{"formula": "BiTeCl (bismuth tellurochloride)", "sg": "P63mc", "xc": "r2SCAN+SOC", "computed smallest direct gap [eV]": 0.765, "measured": "band gap = 0.77 eV (an absorption edge that doping may raise slightly, at 5 K, by infrared transmission, on thin flakes)"}
{"formula": "KFeSe2", "sg": "C2/c", "case": "+0.75% biaxial strain in the (001) plane", "xc": "PBEsol", "remark": "doubtful: the gap is so narrow that the bands may be inverted", "mean electron mass [m_e]": 2.20}
{"formula": "Co2Pd", "sg": "P-3m1", "xc": "PBE", "net moment [μB/atom]": 1.26}
{"formula": "HfPbTe2Se2", "case": "sheet, on the lattice of HfSnTe2Se2", "xc": "PBE", "mean distance to the nearest neighbour [Å]": 2.762, "height between the outermost atoms [Å]": 3.680, "mean distance from the Pb site to its 6 nearest neighbours [Å]": 3.069}
{"formula": "In4Se3S", "sg": "R3m", "xc": "PBEsol+D3", "volume [Å³/atom]": 28.0}
{"formula": "InAl3P2As2", "sg": "Pmm2", "xc": "MACE-MPA-0 (machine-learned potential)", "volume [Å³/atom]": 23.3}
{"formula": "GeAs2S2Te2", "sg": "R-3m", "xc": "vdW-DF2", "volume [Å³/atom]": 27.2}
{"formula": "WTeO6", "sg": "P4mm", "xc": "HSE06@PBE", "computed smallest direct gap [eV]": 2.631}
{"formula": "YSc2In2N5", "sg": "Cmcm", "xc": "PBE", "mean electron mass [m_e]": 0.15}
{"formula": "V9CrO15F5", "sg": "Amm2", "xc": "PBE+U", "net moment [μB/atom]": 0.53}
{"formula": "PbSrHfSnO6", "sg": "Pmmm", "case": "at 9 GPa", "xc": "HSE06@PBE", "computed band gap [eV]": 4.65}
{"formula": "Al2NP", "sg": "P3m1", "xc": "optB88-vdW", "bulk modulus [GPa]": 110}
{"formula": "PtHg2", "sg": "P4/mmm", "case": "uniaxially strained by -1.5% along [110]", "xc": "PET-MAD-S 1.6 (machine-learned potential)", "lowest optical phonon at the zone centre (negative if imaginary) [cm⁻¹]": 51.74}
{"formula": "CdMgSSe", "sg": "Pmm2", "xc": "PBEsol", "computed band gap [eV]": 1.58}
{"formula": "MgZn2O3", "sg": "C2/m", "case": "(001) plane strained biaxially by +1.5%", "xc": "PBEsol", "remark": "doubtful", "hole mass (harmonic mean over directions) [m_e]": 1.700}
{"formula": "CuZnO2", "sg": "R3m", "xc": "r²SCAN", "density of states within about 0.2 eV of the Fermi level [states/eV per atom]": 0.659}
{"formula": "CoNi4Pd5", "sg": "P-6m2", "xc": "LDA (VWN)", "net moment [μB/atom]": 0.61}
{"formula": "Ta2MoReS8", "sg": "Cm", "case": "(100) plane strained biaxially by +1.2%", "xc": "r2SCAN+D3(BJ)", "lattice constant a [Å]": 12.27, "lattice constant b [Å]": 3.281, "lattice constant c [Å]": 11.31, "density [g/cm³]": 6.651, "mean distance to the nearest neighbour [Å]": 2.420, "shortest distance from S to its first shell of neighbours [Å]": 2.388}
{"formula": "CdZnSeTe", "sg": "I-4m2", "xc": "PBE+D3", "remark": "doubtful: it includes the strain energy of another functional's geometry", "energy relative to the Pmm2 order [meV/atom]": 4.741}
{"formula": "Ge2ZrSiO6", "sg": "P4/mmm", "xc": "r²SCAN", "remark": "doubtful", "hole mass (harmonic mean over directions) [m_e]": 1.485}
{"formula": "ScCu3In2O6", "sg": "C2/m", "case": "+1.6% biaxial strain in the (001) plane", "xc": "PBEsol", "lattice constant a [Å]": 5.775, "lattice constant b [Å]": 10.01, "lattice constant c [Å]": 5.991, "density [g/cm³]": 5.684, "mean distance to the nearest neighbour [Å]": 1.908, "shortest distance from O to its first shell of neighbours [Å]": 1.818}
{"formula": "VPd3", "sg": "I4/mmm", "xc": "PBE", "density of states within about 0.2 eV of the Fermi level [states/eV per atom]": 0.985, "spin polarisation near the Fermi level [%]": 67.20, "largest spin moment on one atom [μB]": 1.030}
{"formula": "α-magnesium hydride", "xc": "PBE+D4", "volume [Å³/atom]": 9.9, "measured": "volume = 10.27 Å³/atom (diffraction)"}
{"formula": "TiO2 (titanium dioxide)", "sg": "Pnma", "case": "+2.25% shear deformation between [100] and [010]", "xc": "HSE03", "computed smallest direct gap [eV]": 4.701, "measured": "unstrained TiO2 (anatase, I41/amd): smallest direct gap = 3.98 eV (experiment quoted from earlier work)"}